PtNiHf<sub>5</sub>Ti (space group Pmm2, #25) by r²SCAN -> calculated bandgap 0.0 eV
PdRhFe (space group P4/nmm, #129) by LDA -> total magnetic moment per atom 1.0 Bohr magnetons per atom
Ni<sub>2</sub>Co<sub>7</sub> (space group P-31m, #162) by v2-sregTM -> electronic density of states near the Fermi level (within about 0.2 eV) 0.986 states/eV per atom, spin polarization P close to the Fermi level -70.57 %, maximum local spin moment 1.833 Bohr magnetons
Hf<sub>2</sub>Te (space group C2/m, #12), (001)-plane biaxial strain: +2% by HSE06 -> mean atomic volume 25 Å^3/atom
CsGeO (space group I4/mmm) by PBEsol -> calculated bandgap 0.0 eV
CaSr<sub>3</sub>O<sub>4</sub> (space group Pm-3m, #221) by HSE06 -> mean atomic volume 16 Å^3/atom
Ag<sub>3</sub>NiBa<sub>2</sub>Si<sub>2</sub> (space group P3m1, #156), pressurized to 6 GPa by r²SCAN-L -> electronic density of states near the Fermi level (within about 0.2 eV) 0.430 states/eV per atom
RhTa (space group P2<sub>1</sub>/m, #11) by PBEsol -> K<sub>0</sub> 250 GPa
CoMn<sub>2</sub>Si (space group F-43m, #216) by r²SCAN -> total magnetic moment per atom 2.1 Bohr magnetons per atom
hexagonal SnNi<sub>3</sub>, pressurized to 8 GPa by OFR2 -> mean atomic volume 12 Å^3/atom [expt.: SnNi3 (P63/mmc) at ambient pressure: volume = 12.89 Å³/atom (diffraction)]
MnHf<sub>2</sub> (space group C2/m, #12), keeping the Hf<sub>2</sub>Mo lattice by PBEsol -> total magnetic moment per atom 0.1 Bohr magnetons per atom
Bi<sub>4</sub>LiSb<sub>3</sub>O<sub>14</sub> (space group C2/c, #15) by r²SCAN+D3(BJ) -> CBM effective mass 0.61 m_0